Computed values

Task: estimate the MACE-MPA-0 (machine-learned potential) result for tantalum nickel silicide (Ta₃Ni₂Si) [Fd3̄m, no. 227] (pressurized to 2.5 GPa).
Answer: volume 14 Å³ per atom

Task: estimate the DFT-PBEsol result for potassium zinc phosphide (K₄ZnP₂) [R3̄m, no. 166] (under biaxial strain of +3% in the (0001) plane).
Answer: volume 35 Å³ per atom
As measured, unstrained K4ZnP2 (R-3m) has a volume of 34.53 Å³/atom (diffraction).

Task: estimate the DFT-r2SCAN result for Mn6FePd [Pm-3] (remark: not the ground state; doubtful).
Answer: volume 15 Å³ per atom

Q: What does PBE+D3(BJ) give for zinc gallium sulfide (ZnGa₂S₄) [R3̄m, no. 166]?
A: The volume is 20 Å³ per atom.

Q: What does revPBE+D3(BJ) give for magnesium tin nitride (MgSnN₂) [R3m, no. 160]?
A: The volume is 14 Å³ per atom.

Task: estimate the DFT-PBE result for rock-salt TiN [Fm-3m].
Answer: volume 10 Å³ per atom
When it is measured, the volume is 9.49 Å³/atom (diffraction).

Task: estimate the DFT-PBEsol result for alpha-Zr.
Answer: volume 22 Å³ per atom
Experimentally, Zr (P63/mmc) has a volume of 23.28 Å³/atom (diffraction).

Q: What does GFN1-xTB (tight binding) give for PtTiS₂Se₂ [P3̄m1, no. 164] (remark: doubtful: it relaxed to a cell whose proportions differ from the given one's by over 8%)?
A: The volume is 18 Å³ per atom.

Q: What does rigid-ion Morse (force field) give for ordered Ba₀.₅Sr₀.₅Zr₀.₅Ti₀.₅O₃ [Pmm2, no. 25] (remark: doubtful)?
A: The volume is 14 Å³ per atom.

Q: What does r²SCAN+D3(BJ)-ATM give for Bi₃Te₂Se [P3̄m1, no. 164]?
A: The volume is 33 Å³ per atom.

Task: estimate the optB88-vdW result for TaTiN₂O [Fmmm, no. 69].
Answer: volume 12 Å³ per atom

Q: What does PET-MAD-S 1.6 (machine-learned potential) give for lead calcium fluoride (PbCaF₄) [R3̄m, no. 166]?
A: The volume is 15 Å³ per atom.

Task: estimate the r²SCAN+D3(BJ) result for orthorhombic SiSe₂.
Answer: volume 28 Å³ per atom
Measurements on it find a volume of 28.25 Å³/atom (diffraction).

Q: What does DFT-PBEsol give for titanium zinc gallium carbide (Ti₄ZnGaC₂) [P6̄m2, no. 187]?
A: The volume is 13 Å³ per atom.

Task: estimate the MACE-MPA-0 (machine-learned potential) result for WNb₆C₂N₅ [P3m1, no. 156] (under biaxial strain of +1% in the (0001) plane).
Answer: volume 11 Å³ per atom

Task: estimate the DFT-PBE result for ordered Sr₀.₅Ca₀.₅H₂ [Cmc2₁, no. 36] (pressurized to 2 GPa).
Answer: volume 14 Å³ per atom